DFT results

* ZrIrBi [F-43m]: PBEsol E_f -0.67 eV/atom
* WO₃ [P4̄2₁m]: r2SCAN+rVV10 E_f -2.32 eV/atom [observed: WO3 (P21/c): formation enthalpy = -842.9 kJ/mol]
* Ti₂Mg₃ [R3̄m]: PBEsol E_f 0.07 eV/atom
* GaCd₂AgTe₄ [Pmn2₁]: MACE-MPA-0 (machine-learned potential) E_f -0.40 eV/atom
* AuCs₂H [R3̄m]: WC E_f -0.23 eV/atom
* CrSc₂N₃ [I4/mmm]: rVV10 (remark: not the ground state; doubtful: it includes the strain energy of another functional's geometry) E_f -1.48 eV/atom
* Zn₃BeSSe₃ [P3m1]: PET-MAD-S 1.6 (machine-learned potential) E_f -0.90 eV/atom
* AlGaZnSeS₂Te [P1]: PBEsol E_f -0.69 eV/atom
* Mg₂Au₂Y [I4/mmm]: r2SCAN+SOC E_f -0.70 eV/atom
* ordered Mg₀.₅Zn₀.₅Te [I4̄2d]: r2SCAN E_f -0.80 eV/atom
* Sc₃YS₈ [P1]: r2SCAN E_f -1.85 eV/atom
* AuCuGa2TeSe3 [Cm]: r2SCAN+SOC E_f -0.40 eV/atom
* CdCuAgSiSe₄ [I4̄]: PBEsol E_f -0.34 eV/atom
* WPd3 [P63/mmc]: MACE-MPA-0 (machine-learned potential) E_f 0.02 eV/atom
* SrCaLi [P4/nmm]: PBEsol E_f 0.05 eV/atom
* TaVN [P31m]: MACE-MPA-0 (machine-learned potential) E_f -0.88 eV/atom
* Sb₂OSeS [P1]: LDA E_f -0.61 eV/atom
* RhRuHf₂ [Fm3̄m]: LDA E_f -0.79 eV/atom
* Pb2ClF5 [I4mm]: vdW-DF3-opt2 (remark: doubtful: it includes the strain energy of another functional's geometry) E_f -1.98 eV/atom
* orthorhombic TaLaO₄: LDA (remark: doubtful: it includes the strain energy of another functional's geometry) E_f -3.62 eV/atom
* MoTa₂ [P4/nmm]: HSE06 E_f -0.08 eV/atom
* NbHf₃N₄ [Pmm2]: SevenNet-0 (machine-learned potential) E_f -1.37 eV/atom
* Ca3SiO5 [P-43m]: BEEF-vdW E_f -3.05 eV/atom [observed: Ca3SiO5 (phase not stated): formation enthalpy = -692.3 kcal/mol, or -3.336 eV/atom (298 K)]
* WSnMo2S8 [P-6m2]: rVV10 E_f -0.68 eV/atom
* post-perovskite RuCaO₃: r2SCAN E_f -2.05 eV/atom
* Zn₅OSe₄ [I4̄m2]: r2SCAN+D3(BJ) E_f -0.90 eV/atom
* Bi₃Ba₄SbO₁₀ [P1]: r2SCAN E_f -2.13 eV/atom
* Al₃PAs₂ [P3m1]: PBEsol E_f -0.47 eV/atom
* SnSeS₄ [P2/m]: r2SCAN+rVV10+SOC E_f -0.17 eV/atom
* Rh4NiRuAl6 [I4/mmm]: PET-OMat-S (machine-learned potential) E_f -0.95 eV/atom
* MgBa₂SeO₆ [Fm3̄m]: GAM E_f -1.69 eV/atom
* LaPtGe₂Sn [I4mm]: PBEsol E_f -0.73 eV/atom